First-principles data

When NaBiS2 (alloy, Fm-3m) is measured, the band gap is 1.4 eV (nanostructure, optical absorption). At the PBEsol+SOC level, NaBiS2 (sodium bismuth sulfide) [#166] shows a calculated bandgap of 1.01 eV. At the HSE06+BSE level, SrN3Br [P21/m] (on the lattice of SrN3Cl) shows an EB of the lowest-lying direct exciton of 1.814 eV and a n(589 nm) with excitonic effects of 2.041. At the DFT (PBEsol) level, Ag2P2Sr [#139] shows a minimum optical phonon frequency ω_min at the Γ point (imaginary modes negative) of 42.81 1/cm. According to SevenNet-0 (machine-learned potential), CoMoN2 [#194] has an E_f of -0.09 eV/atom. At the HISS+SOC level, SSe3Sn2Zn2 [#160] shows an effective mass of electrons of 0.74 m_e. Experimentally, BaSnO3 (Pm-3m) has a Poisson's ratio of 0.221 (polycrystal, 95% dense, ultrasonic pulse-echo) and a transverse speed of sound of 3814 m/s (ceramic, 95% dense, ultrasonic pulse-echo). Experimentally, BaSnO3 (cubic, Pm-3m) has a shear modulus of 99.9 GPa (ceramic, 298 K, about 95% dense), a Young's modulus of 244 GPa (ceramic) and a longitudinal speed of sound of 6150 m/s, or 6.15 km/s (single crystal, 298 K, flux-grown). According to DFT (PBEsol), BaSnO3 [Cmcm] has an isotropic shear modulus μ (Hill approximation) of 65.99 GPa, a VRH Young's modulus of 169.4 GPa, a Poisson's ratio (Voigt–Reuss–Hill average) of 0.283, a polycrystalline longitudinal sound velocity of 5.581 km/s and a speed of sound (shear waves, polycrystal) of 3.069 km/s. At the DFT-LDA level, GeTeTi [#129] (lattice parameters set to HfGeTe values) shows a calculated bandgap of 0.00 eV. In the lab, unstrained Li2O (antifluorite, Fm-3m) shows a highest zone-centre phonon of 520 cm⁻¹ (powder, Raman spectroscopy). According to r2SCAN meta-GGA, anticotunnite lithia (-0.5% uniaxial strain parallel to [010]) (remark: without LO-TO splitting) has a highest phonon wavenumber at q = 0 (without LO–TO splitting) of 689 1/cm. According to r2SCAN meta-GGA, AlHfIrRu [#216] (+1% uniaxial strain parallel to [111]) has an a of 6.252 Å, a theoretical density of 13.56 g/cc, a ⟨dNN⟩ of 2.699 Å, a d_min(Al–first shell) of 2.698 Å, a distance from Al to its farthest first-shell neighbor of 2.734 Å and a mean ε_trans of -0.263 %. According to rVV10, Sn2GeS3Se3 [P3m1] has a second-order elastic constant C44 of 6.86 GPa and a Poisson's ratio (Voigt–Reuss–Hill average) of 0.307. At the mBEEF level, Ag2Au2BaCa [#164] shows a V/N of 26.2 Å^3/atom. As measured, unstrained Mg2N3P (Cmc21) has a volume of 10.87 Å³/atom (diffraction). According to PET-OMat-S (machine-learned potential), wurtzite-derived Mg2N3P (biaxial ε∥ = -1%, (100) plane) has a V/N of 10.9 Å^3/atom. According to HISS, NbRu6Si4W [#139] (2 GPa) has a calculated bandgap of 0.00 eV. At the r2SCAN meta-GGA level, Cu3GaMg4 [#123] (remark: doubtful: the k-mesh, or the interpolation on it, may be too coarse) shows an a of 3.179 Å and a cell length c of 12.63 Å. At the r2SCAN meta-GGA level, orthorhombic lanthanum tantalate (+3% (100) biaxial strain, out-of-plane dimension fixed) shows a minimum optical phonon frequency ω_min at the Γ point (imaginary modes negative) of 57.82 1/cm. At the DFT (PBEsol) level, CaS3 (calcium trisulfide) [#41] (remark: doubtful) shows a ⟨ε∞⟩ of 6.906 and a static refractive index n(0) averaged over directions of 2.628. At the ωB97X level, CsSrCl3 (cesium strontium chloride) [#127] shows a calculated bandgap of 11.02 eV. According to HSE06 hybrid DFT, Si3Ti2 [#43] (remark: doubtful: it includes the strain energy of another functional's geometry) has an E_f of -0.51 eV/atom. At the HSE06@PBE level, Cl2CsLi [#129] shows a calculated bandgap of 6.46 eV. At the LDA+U level, MgTi2O4 [Fd-3m] (+2% biaxial strain in the (110) plane) shows a density of states within about 0.4 eV of the Fermi energy of 0.565 states/eV per atom. At the PET-MAD-S 1.6 (machine-learned potential) level, AgZn2Zr3 [#123] (biaxial ε∥ = +0.8%, (001) plane) (remark: without LO-TO splitting) shows a highest phonon wavenumber at q = 0 (without LO–TO splitting) of 185 1/cm. At the DFT (PBEsol) level, IO6PtRb [#149] (biaxial ε∥ = -1.6%, (11-20) plane) shows a calculated lowest direct bandgap of 2.123 eV. According to DFT (PBEsol), CoGaLa2O6 [#148] has a minimum optical phonon frequency ω_min at the Γ point (imaginary modes negative) of 56.90 1/cm. According to HISS, AgPdZn2 [#225] (remark: without LO-TO splitting) has a highest phonon wavenumber at q = 0 (without LO–TO splitting) of 173 1/cm.